DFT results

crystal & symmetry & case & functional & remark & result & experiment \\
\hline
Cu₄Al₂InBS₈ & C2 & - & HSE06 & - & calculated band gap 2.69 eV & - \\
TlCr₅S₈ & C2/m & - & r2SCAN & not the ground state & largest spin moment on one atom 2.907 μB & - \\
La₂HfO₅ & Cmcm & neutral H interstitial, calculated in a cell of 48 atoms & r2SCAN & - & net spin moment of the cell 1 μB; largest spin moment on one atom 0.043 μB & - \\
Ca₂AlGaO₅ & P1 & - & PBEsol & doubtful & hole mass (harmonic mean over directions) 1.301 m_e & - \\
BaMnCO₃F₂ & P6₃/m & Ba-site K, on 1 of 6 sublattice sites & r2SCAN & - & net spin moment of the cell 29 μB; largest spin moment on one atom 4.124 μB & - \\
In₅Ga₃P₄As₄ & Cm & neutral vacant Ga site (site 3 of 3), 32-site supercell, all Δμ = 0 relative to the elemental phases & r2SCAN+D3(BJ) & - & formation energy 3.96 eV & - \\
Ag₄Cu & Pmmm & (110) facet, film 6.8 angstroms in thickness & r2SCAN+SOC & - & work function 4.48 eV & - \\
YScSe₂ & P3̄m1 & - & PBEsol & - & formation energy -1.74 eV/atom & - \\
BeZnTe2 & Pna21 & (010) surface, 16.5 Å film & PBEsol+U & - & ionization energy 5.29 eV & - \\
Ag₄CdGe₂S₇ & Cc & Ge-site Zn (site 2 of 2), on 1 of 4 sublattice sites & r2SCAN & - & substitution energy 0.71 eV & - \\
GaNbO4 & P2/c & (001) surface, 12.4 Å film & TM & doubtful: it includes the strain energy of another functional's geometry & surface energy 1.48 J/m2 & - \\
ScMo₂Fe₉ & R3̄m & neutral Sc-on-Mo antisite, 36-site supercell, all Δμ = 0 relative to the elemental phases & r2SCAN & doubtful: it includes the strain energy of another functional's geometry & formation energy -0.55 eV & - \\
MnPdP & P31m & neutral vacant P site (9-fold site), calculated in a cell of 27 atoms & r2SCAN & - & density of states within about 0.4 eV of the Fermi level 0.513 states/eV per atom; spin polarisation near the Fermi level -9.87 %; net spin moment of the cell 28.92 μB; largest spin moment on one atom 3.377 μB & - \\
Y₂Cu₂Se & P6̄m2 & - & LDA & - & calculated band gap 0.00 eV & - \\
Cu2SiTe3 & Imm2 & (100) surface, 4.2 Å film & r2SCAN+SOC & - & ionization energy 4.74 eV & - \\
CoPtCuAl₅ & P4mm & - & MACE-MPA-0 (machine-learned potential) & - & lowest optical phonon at the zone centre (negative if imaginary) 57.37 cm⁻¹ & - \\
Pt₂Ag & P2₁/m & - & r2SCAN & - & calculated band gap 0.00 eV & - \\
La₅SnTe₄ & I4/m & - & PBEsol & - & elastic constant C33 157.1 GPa; elastic constant C44 13.92 GPa; Poisson's ratio (Hill average) 0.293; longitudinal speed of sound in a polycrystal 3.817 km/s; transverse speed of sound in a polycrystal 2.066 km/s; elastic Debye temperature 214.0 K & - \\
Au & R3̄m & (0001) facet, film 4.8 angstroms in thickness & optPBE-vdW & - & density of states within about 0.2 eV of the Fermi level 0.308 states/eV per atom & - \\
Pt3Pd2 & I4/mmm & (110) surface, 7.8 Å film & PET-OMat-S (machine-learned potential) & - & surface energy 1.77 J/m2 & - \\
hexagonal La₂O₃ & - & O-site Ge (6-fold site), on 1 of 18 sublattice sites & DD-RSH-CAM & doubtful: the run may have ended in a false, metastable or unconverged electronic or spin state & calculated widest gap near the Fermi level 1.417 eV; calculated gap between filled and empty levels 0.000 eV; largest spin moment on one atom 0.714 μB & undoped La2O3 (P-3m1): band gap 5.4 eV (single crystal, optical absorption edge) \\
AlSiP₃ & Pnma & (001) facet, film 6.1 angstroms in thickness & SOGGA & - & electron affinity 4.02 eV & - \\
Ta4NbMo2C7 & Cm & Mn substituting for Mo (site 1 of 2), 1 in 6 & r2SCAN & - & lattice constant a 10.44 Å; lattice constant b 3.133 Å; lattice constant c 9.398 Å; mean distance from the doped site to its 6 nearest neighbours 2.177 Å; change in volume per atom -0.244 % & - \\
HfZrB₄ & P6/mmm & Zr-site Ti, on 1 of 4 sublattice sites & r2SCAN & - & substitution energy 0.22 eV & - \\